orthorhombic BiNbTe₄ [Imma, orthorhombic] by DFT (PBEsol) -> atomic volume 32.5 Å3/atom
thortveitite-type magnesium diarsenate by SevenNet-0 (machine-learned potential) -> atomic volume 12.3 Å3/atom; vs expt.: volume 11.77 Å³/atom (diffraction)
orthorhombic ScInAlN₃ [Imm2, orthorhombic], +1.6% uniaxial strain along [001] by DFT (PBEsol) -> atomic volume 10.8 Å3/atom
orthorhombic HfWO₅ [Pmn2₁, orthorhombic], at 6 GPa by PET-OMAD-S (machine-learned potential) -> atomic volume 13.6 Å3/atom
hexagonal Co₆ZrSiGe₅ [P6mm, hexagonal], at 5 GPa by DFT (PBEsol) -> atomic volume 12.4 Å3/atom
tetragonal TiNbN₂ [P4/mmm, tetragonal], -0.5% uniaxial strain along [001] by DFT-LDA -> atomic volume 9.7 Å3/atom
ScBi2AlO6 [R3] by SevenNet-l3i5 (machine-learned potential) -> atomic volume 12.7 Å3/atom
cubic Ba₂ZrSnO₆ [Fm3̄m, cubic], at 6 GPa by PET-OMat-S (machine-learned potential) -> atomic volume 14.4 Å3/atom
tetragonal nickel monosulfide [P4/nmm, tetragonal], at 2 GPa by DFT (PBE) -> atomic volume 16.0 Å3/atom; vs expt.: NiS (R3m) at ambient pressure: volume 14.02 Å³/atom (diffraction)
In2AlSb3 [P3m1] by PET-MAD-S 1.6 (machine-learned potential) -> atomic volume 33.1 Å3/atom
NbVN2 [Pmma] by MACE-MPA-0 (machine-learned potential) -> atomic volume 9.8 Å3/atom
cubic BiSi₃ [Im3̄m, cubic], +1% biaxial strain in the (001) plane by DFT (PBEsol) -> atomic volume 20.8 Å3/atom
monoclinic Y₂GeSiO₇ [Cm, monoclinic] by DFT (PBE) -> atomic volume 13.9 Å3/atom
orthorhombic FeCoPdIr [Pmmm, orthorhombic] by DFT (PBEsol) -> atomic volume 12.7 Å3/atom
rhombohedral CaAl₂ZrO₆ [R32, rhombohedral] by DFT (PBEsol) -> atomic volume 9.8 Å3/atom
Cu2HgSnSe4 [I-4], -2% biaxial strain in the (001) plane by SevenNet-l3i5 (machine-learned potential) -> atomic volume 25.2 Å3/atom; vs expt.: unstrained Cu2HgSnSe4 (I-42m): volume 24.25 Å³/atom (diffraction)